SOGGA run on AlAg2F5 in Immm, (100)-oriented surface, 9.2 Å thick layer (remark: doubtful: it includes the strain energy of another functional's geometry) finished: surface energy = 0.56 J/m2
DFT-HSE06 run on Ag2K2GeSe4 in Fddd, (010)-oriented surface, 10.2 Å thick layer finished: electron affinity = 3.35 eV
SOGGA run on LaCa4Se5 in I4/mmm (remark: doubtful: it includes the strain energy of another functional's geometry) finished: energy of formation = -1.96 eV/atom
DFT-HSE06 run on Al2Ni3Sr in P6/mmm, zinc substituting for aluminum, substituted fraction x = 1/12 finished: substitution energy = 0.73 eV
HISS run on Cu2ScSi in Cmcm finished: calculated band gap = 0.00 eV
DFT-HSE06 run on MoHf2O6 in P-1 (remark: doubtful) finished: calculated widest gap near the Fermi level = 1.941 eV
evGW0@r2SCAN run on lithium magnesium nitride (LiMgN) in F-43m finished: calculated smallest direct gap = 4.166 eV; vs measured: LiMgN (alloy, Fm-3m): band gap 3.2 eV (photoacoustic spectroscopy)
PET-OMat-S (machine-learned potential) run on NiCo2 in I4/mmm, (100)-oriented surface, 6.1 Å thick layer finished: surface energy = 2.48 J/m2
DFT-HSE06 run on In8Ag in I4/mmm, (100)-oriented surface, 9.8 Å thick layer (remark: doubtful: it includes the strain energy of another functional's geometry) finished: surface energy = 0.38 J/m2
DFT-PBEsol run on HfCrFeAl in F-43m, neutral B interstitial, 32-atom cell (remark: doubtful: the moment doesn't fit the electron count, so bands are partly filled on this k-mesh) finished: net spin moment of the cell = 20.89 μB, largest spin moment on one atom = 2.387 μB
DFT-r2SCAN run on InLiCa10 in P-1 finished: density = 1.865 g/cm³, mean distance to the nearest neighbour = 3.423 Å, lattice constant a = 7.017 Å, lattice constant b = 8.069 Å, lattice constant c = 9.464 Å, mean distance from In to its 8 nearest neighbours = 3.377 Å
N12 run on Sc4HfTiO10 in Cm, Cd substituting for Sc (site 1 of 4), 1 in 12 finished: net spin moment of the cell = 1 μB, largest spin moment on one atom = 0.442 μB
r2SCAN+SOC run on InTi3 in Pm-3m, (111)-oriented surface, 4.7 Å thick layer finished: density of states within about 0.2 eV of the Fermi level = 1.935 states/eV per atom
DFT-r2SCAN run on MoPt6Ni5 in Cmmm, Fe substituting for Pt (next to 2 Mo, 6 Ni and 4 Pt), 1 in 18 (remark: doubtful) finished: substitution energy = 0.01 eV
r2SCAN+rVV10 run on GeSi2 in I41/amd finished: calculated band gap = 0.61 eV
DFT-HSE06 run on MgBa2F6 in P-3m1, hydrogen substituting for fluorine, substituted fraction x = 1/18 finished: lattice constant a = 5.771 Å, lattice constant c = 4.501 Å, mean distance from the doped site to its nearest neighbour = 1.956 Å, change in volume per atom = -0.063 %
TASK run on SnGaBaSb3 in P21/m, (010)-oriented surface, 4.5 Å thick layer finished: electron affinity = 2.71 eV
SCAN+rVV10 run on NaHF2 in Pnnm, (001) surface, 8.6 Å film finished: calculated smallest direct gap = 7.370 eV
DFT-r2SCAN run on cesium strontium fluoride (CsSrF3) in R-3c, neutral vacancy on the fluorine sublattice, cell size N_atoms = 30 finished: mean outward shift of the defect site's first shell of neighbours = -0.011 Å, largest shift of a host atom = 0.223 Å
DFT-HSE06 run on Ga3In2PSb4 in R3m finished: calculated band gap = 0.00 eV
EAM (force field) run on Pt4Mo in I4/mmm finished: shear modulus (Hill average) = 51.10 GPa, Young's modulus (Hill average) = 142.9 GPa, elastic constant C11 = 316.3 GPa, elastic constant C12 = 178.2 GPa, elastic constant C13 = 211.1 GPa, elastic constant C33 = 266.2 GPa
DFT-HSE06 run on In2BPAs2 in Imm2, (010)-oriented surface, 7.8 Å thick layer (remark: doubtful: it includes the strain energy of another functional's geometry) finished: surface energy = 0.50 J/m2
TASK run on Pt5Rh4 in I4/mmm finished: calculated band gap = 0.00 eV
DFT-r2SCAN run on Mo2WC3 in P-62m, neutral boron interstitial, vs. pure elements, 36 atoms/cell finished: defect formation energy = 0.67 eV
SevenNet-l3i5 (machine-learned potential) run on CaLaYAg in P4mm, (110) surface, 10.2 Å film finished: surface energy = 0.47 J/m2
DFT-r2SCAN run on Ir2Nb in I41/amd, (101)-oriented surface, 7.7 Å thick layer finished: calculated band gap = 0.00 eV
MACE-MPA-0 (machine-learned potential) run on Ta2ScYO8 in P2 finished: shear modulus (Hill average) = 53.10 GPa, Young's modulus (Hill average) = 141.9 GPa, Poisson's ratio (Hill average) = 0.337, longitudinal speed of sound in a polycrystal = 5.608 km/s, transverse speed of sound in a polycrystal = 2.784 km/s, elastic Debye temperature = 399.8 K
mBEEF run on Zr3S2Se4, neutral sulfur-on-selenium antisite defect (site 2 of 2) in a sheet, cell size N_atoms = 27 finished: electron affinity = 5.27 eV
r2SCAN+SOC run on TiTaAlN in P-6m2, (11-20) surface, 7.5 Å film finished: density of states within about 0.2 eV of the Fermi level = 0.600 states/eV per atom
PET-OMat-S (machine-learned potential) run on AlNiCoNb in F-43m, neutral aluminum-on-nickel antisite defect, vs. pure elements, 32 atoms/cell finished: defect formation energy = 0.36 eV
DFT-PBEsol run on ordered Cs0.8K0.2Au in P4/mmm finished: energy of formation = -0.19 eV/atom
DFT-PBEsol run on Sn6AuPd8 in R-3, neutral vacancy on the palladium sublattice (8-fold site), cell size N_atoms = 30 finished: density of states within about 0.4 eV of the Fermi level = 0.405 states/eV per atom